Formula; Symmetry; System; Theory; Calculated smallest valence-to-conduction band gap at the same k-point [eV]; experiment
InGaP2; P3m1; -0.75% uniaxial strain along [1-100]; DSH; 1.537; unstrained InGaP2 (alloy, F-43m): band gap = 1.9 eV (295 K)
Al2InO6Y; R-3; -; HSE; 5.680; -